First-principles data

Task: estimate the PBEsol result for MnCuCl$_4$ (space group Cmmm).
Answer: magnetization M 0.67 μ_B/atom

Task: estimate the PBE result for AlLiO$_2$ (space group P4$_1$2$_1$2) (biaxial ε$_∥$ = -0.5%, (001) plane).
Answer: effective mass of electrons 0.47 m_0

Q: What does PET-MAD-S 1.6 (machine-learned potential) give for HfSe2 (space group Fm-3m) (remark: doubtful: it includes the strain energy of another functional's geometry)?
A: The total-energy difference E − E_P21/c is 269.8 meV per atom.

Q: What does PBE give for NbZrHf$_2$O$_8$ (space group Pmm2) (remark: doubtful)?
A: The DOS near E$_F$ (about ±0.4 eV) is 0.259 states/eV per atom.

Q: What does PET-MAD-S 1.6 (machine-learned potential) give for ordered In$_{0.5}$Ga$_{0.5}$S$_{0.75}$Se$_{0.25}$ (space group Pm)?
A: The bulk modulus B is 28 GPa.

Q: What does r2SCAN give for Si (space group Ia-3) (biaxial ε$_∥$ = -2%, (001) plane)?
A: The computed bandgap energy is 0.00 eV.
Measurements on unstrained Si (BC8, Ia-3) find a band gap of 0.03 eV (direct).

Q: What does PET-OMat-S (machine-learned potential) give for FeMgO$_2$ (space group R-3m) (+1.6% (0001) biaxial strain, out-of-plane dimension fixed)?
A: The E(ε) − E(0) is 5.444 meV per atom and the direction-averaged in-plane stress σ$_{ip}$ (positive for tension) is 5.306 GPa.

Q: What does LDA give for VLi$_4$O$_4$ (space group I-4)?
A: The E$_{form}$ is -2.33 eV per atom.

Task: estimate the PBE+D3(BJ) result for PtZrS$_2$Se$_2$ (space group P3m1).
Answer: E$_{form}$ -0.94 eV per atom

Task: estimate the r2SCAN result for PbHgO$_3$ (space group R32) (biaxial ε$_∥$ = -1%, (0001) plane).
Answer: cell volume per atom 14.5 Å³/atom

Q: What does PET-OMat-S (machine-learned potential) give for TiTa$_2$N$_3$ (space group P-6)?
A: The modulus of rigidity (Hill average) is 159.7 GPa, the Young's modulus (Voigt–Reuss–Hill average) is 398.0 GPa, the elastic tensor component C$_{11}$ is 455.2 GPa, the elastic tensor component C$_{12}$ is 180.2 GPa, the elastic tensor component C$_{13}$ is 125.8 GPa and the elastic tensor component C$_{33}$ is 581.2 GPa.

Q: What does PBEsol give for MnP-type PtGe (space group Pnma) (uniaxially strained by +1% along [010])?
A: The cell volume per atom is 16.4 Å³/atom.
Measurements on unstrained PtGe (Pnma) find a volume of 16.08 Å³/atom (diffraction).

Q: What does GFN1-xTB (tight binding) give for ordered Sn$_{0.25}$Ge$_{0.75}$ (space group R3m) (-1.5% [11-20] uniaxial strain, lateral dimensions fixed)?
A: The E(ε) − E(0) is 1.942 meV per atom and the applied uniaxial stress (σ > 0 for tension) is -1.553 GPa.

Task: estimate the MACE-MPA-0 (machine-learned potential) result for Si$_2$N$_2$O (space group Cmc2$_1$) (biaxial ε$_∥$ = +1.2%, (010) plane).
Answer: E(ε) − E(0) 3.755 meV per atom and direction-averaged in-plane stress σ$_{ip}$ (positive for tension) 4.115 GPa

Q: What does PBE give for Hf$_2$InSc$_2$N$_5$ (space group R-3m) (uniaxially strained by +2% along [11-20])?
A: The cell volume per atom is 13.3 Å³/atom.

Task: estimate the rev-vdW-DF2 result for MnBr$_2$ (space group C2/m) (+4.5% shear deformation between [010] and [001]).
Answer: computed bandgap energy 1.50 eV
Measurements on MnBr2 (P-3m1) find a band gap of 4.4 eV (film, 1 layer, 1.7 K, scanning tunnelling spectroscopy).

Task: estimate the PBEsol result for ordered RuGe$_{0.5}$Si$_{0.5}$ (space group Pmn2$_1$).
Answer: DOS near E$_F$ (about ±0.2 eV) 0.703 states/eV per atom

Q: What does PBEsol give for HfTaTi$_2$Si$_4$ (space group Pmmm)?
A: The DOS near E$_F$ (about ±0.2 eV) is 0.546 states/eV per atom.

Task: estimate the PBE result for Ag$_3$LaBa$_2$O$_7$ (space group Pmmm) (with the lattice vectors of Ba$_2$LaCu$_3$O$_7$) (remark: doubtful).
Answer: DOS near E$_F$ (about ±0.4 eV) 0.139 states/eV per atom

Task: estimate the PBE result for PrOI (space group P4/nmm).
Answer: maximum site-projected spin moment 1.894 Bohr magnetons

Task: estimate the PBEsol result for BiFeI (space group Pmn2$_1$) (-2.25% [001] uniaxial strain, lateral dimensions fixed).
Answer: computed bandgap energy 0.00 eV

Task: estimate the PBEsol result for BaFCl (space group P4/nmm).
Answer: mass density 4.722 g cm⁻³, average nearest-neighbor distance 2.803 Å, lattice parameter along the a axis 4.341 Å, c lattice constant 7.159 Å and mean distance d$_{avg}$ of the 9 nearest atoms from the Cl site 3.272 Å
When BaFCl (P4/nmm) is measured, the density is 4.51 g/cm³ (tetragonal, 291 K) and a = 4.394 Å (PbFCl type).

Task: estimate the PET-OMat-S (machine-learned potential) result for Re$_2$YSiC (space group Cmcm).
Answer: E$_{form}$ -0.48 eV per atom

Q: What does rev-vdW-DF2 give for ordered GeS$_{0.25}$Te$_{0.75}$ (space group Pm) (biaxial ε$_∥$ = +0.75%, (001) plane)?
A: The first-shell Ge bond distance (max.) is 3.303 Å and the out-of-plane strain ε$_⊥$ for the (001) orientation is -0.048 %.

Task: estimate the vdW-DF-cx result for Ni8GeSi7 (space group R3).
Answer: DOS near E$_F$ (about ±0.4 eV) 0.370 states/eV per atom

Task: estimate the PBEsol result for NbZrSrKO$_6$ (space group P4/nmm) (biaxial ε$_∥$ = +2.25%, (001) plane).
Answer: cell volume per atom 13.9 Å³/atom

Q: What does PBEsol give for Hf$_3$Si$_3$N$_8$ (space group Pm) (remark: doubtful)?
A: The directionally averaged hole effective mass (harmonic mean) is 1.692 m_0.

Task: estimate the PBEsol result for SnSi$_6$Ge$_7$ (space group R3) (+1.6% (0001) biaxial strain, out-of-plane dimension fixed).
Answer: directionally averaged hole effective mass (harmonic mean) 0.111 m_0 and direction-averaged in-plane stress σ$_{ip}$ (positive for tension) 2.893 GPa

Q: What does PET-OMat-S (machine-learned potential) give for Hf3ZrO8 (space group P-4m2) (-3% biaxial strain in the (001) plane, other dimensions held)?
A: The E(ε) − E(0) is 39.43 meV per atom and the direction-averaged in-plane stress σ$_{ip}$ (positive for tension) is -19.84 GPa.

Task: estimate the HSE06@PBE result for NaP$_2$BiSe$_6$ (space group P2$_1$) (biaxial ε$_∥$ = +1%, (001) plane).
Answer: computed bandgap energy 2.45 eV

Task: estimate the PBEsol result for α-KHF$_2$ (space group I4/mcm) (uniaxially strained by -1.5% along [110]).
Answer: lattice parameter along the a axis 5.588 Å, c lattice constant 6.770 Å, mass density 2.454 g cm⁻³, average nearest-neighbor distance 1.541 Å, shortest H–X distance (X in the first shell) 1.146 Å and first-shell H bond distance (max.) 1.148 Å
In experiments on unstrained KHF2 (tetragonal, I4/mcm), a = 5.67, c = 6.81 Å. In experiments on unstrained KHF2 (α, I4/mcm), the density is 2.37 g/cm³ (relative density).

Q: What does PBEsol give for NaZnF3 (space group Pnma) (remark: doubtful)?
A: The directionally averaged hole effective mass (harmonic mean) is 1.554 m_0.